{"formula": "ZnAl2Se4", "sg": "#111", "case": "neutral Al self-interstitial (Al_i), 56-atom supercell", "experimental value": "undoped ZnAl2Se4 (I-4): band gap = 3.52 eV (13 K, optical energy gap)", "xc": "DFT-HSE06", "calculated largest spacing between adjacent energy levels near the Fermi level [eV]": 1.968, "calculated E_gap (HOMO-LUMO) [eV]": 0.000}
{"formula": "6H-ZnS", "case": "Te-for-Zn substitution (TeZn) (site 2 of 3), 1/24 substitution", "experimental value": "undoped ZnS (6H, P63mc): band gap = 3.84 eV", "xc": "DFT (LDA)", "calculated largest spacing between adjacent energy levels near the Fermi level [eV]": 0.598, "calculated E_gap (HOMO-LUMO) [eV]": 0.598}